| Crystal | Symmetry | System | Functional | Result | expt. |
|---|---|---|---|---|---|
| ordered W$_{0.25}$Mo$_{0.75}$N | C2/m, No. 12 | +4.5% shear strain between [100] and [010] | r²SCAN | mean nearest-neighbor separation 2.133 angstrom; shortest bond length from Mo to its first coordination sphere 2.132 angstrom; largest Mo–ligand distance in the first coordination shell 2.241 angstrom | - |
| ordered YSc$_{0.5}$Ga$_{0.5}$N$_{2}$ | P2/m, No. 10 | - | r²SCAN | Debye temperature from elastic constants 593.9 K | - |
| matlockite PbFCl | - | - | GGA-PBEsol | cell length a 4.061 angstrom; unit-cell edge length c 7.185 angstrom; density ρ 7.332 g/cm3; mean nearest-neighbor separation 2.698 angstrom; shortest bond length from Cl to its first coordination sphere 3.056 angstrom; largest Cl–ligand distance in the first coordination shell 3.565 angstrom | a = 4.09, c = 7.21 Å (matlockite), density = 7.05 g/cm³ (matlockite) |
| ordered WS$_{1.5}$Se$_{0.5}$ | P3m1, No. 156 | - | r²SCAN0 | computed band gap 2.11 eV | - |
| wurtzite SiC | - | +2% biaxial strain in the (0001) plane | GGA-PBE | atomic volume 10.9 Å³/atom | unstrained SiC (P63mc): volume = 10.34 Å³/atom (diffraction) |
| IrCoNi2Si4 | Pm | +3% biaxial strain in the (001) plane | MACE-MPA-0 (machine-learned potential) | strain energy E$_{s}$ 17.70 meV atom⁻¹; average in-plane normal stress (+ tensile, − compressive) 7.114 GPa | - |
| RbLi2Sb | Fm-3m | - | PBE+D4 | directionally averaged hole effective mass (harmonic mean) 0.222 m0; modulus of rigidity (Hill average) 5.81 GPa; VRH Young's modulus 16.16 GPa; stiffness matrix element C11 59.75 GPa; stiffness matrix element C12 6.89 GPa | - |
| zinc-blende InAs | F-43m | -2% uniaxial strain along [001] | PBE+D3(BJ)+SOC | atomic volume 28.9 Å³/atom | unstrained InAs (F-43m): volume = 27.79 Å³/atom (diffraction) |